Simulation summary

formula & space group & case & method & remark & theoretical bandgap [eV] & observed \\
\hline
(010)-oriented Mo$_5$Sc surface & Cmmm, no. 65 & film 9.6 angstroms in thickness & r2SCAN+SOC & - & 0.00 & - \\
(110)-oriented Rh$_4$Sc surface & I4/m, no. 87 & film 12.9 angstroms in thickness & SCAN+rVV10 & - & 0.00 & - \\
(010)-oriented BaSI surface & C2/m, no. 12 & film 6.4 angstroms in thickness & HSE06 & - & 3.23 & - \\
Ni$_4$YbAs$_2$ & P4$_2$/mnm, no. 136 & - & MS1 & 4f levels left out & 0.00 & band gap = 0 eV (a metal, no gap) \\
3R-WS2 & R3m & - & LDA (VWN) & - & 0.96 & optical gap = 2.07 eV (3R) \\
CaMgLaAg & P4mm & - & HSE06 & - & 0.00 & - \\
(11$\bar{2}$0)-oriented WTa$_3$C$_3$ surface & R3m, no. 160 & film 4.6 angstroms in thickness & HSE06 & - & 0.00 & - \\
(100)-oriented CaSrSi$_4$ surface & I$\bar{4}$m2, no. 119 & film 6.5 angstroms in thickness & HSE03+SOC & - & 0.00 & - \\
ZrHf$_2$S$_3$Se$_3$ & R3, no. 146 & - & HSE06+D3 & - & 1.37 & - \\
CoRuCaSi$_2$ & I$\bar{4}$m2, no. 119 & - & HSEsol & - & 0.00 & - \\
Ga$_2$AgNaTe$_4$ & I$\bar{4}$, no. 82 & - & r2SCAN0 & - & 2.54 & - \\
(100)-oriented Fe$_2$Y$_3$B$_2$N$_3$ surface & I4/mmm, no. 139 & film 6.8 angstroms in thickness & HSE06 & - & 0.00 & - \\
AgIn & - & (100) film, about 13 Å thick (on the ordered crystal's own axes), with Bi for the outermost In & HSE12s & - & 0.00 & - \\
Au$_4$PdSc & - & film with its surfaces parallel to the (010) planes, ~9 Å thick, indexed on the ordered crystal's axes, outermost Au replaced by Ag & HSE06 & - & 0.00 & - \\
Ge$_4$C & C2/m, no. 12 & - & r2SCAN & - & 0.00 & - \\
(100)-oriented Ni$_3$Pt$_2$Co$_2$ surface & C2/m, no. 12 & film 4.0 angstroms in thickness & HSE06 & - & 0.00 & - \\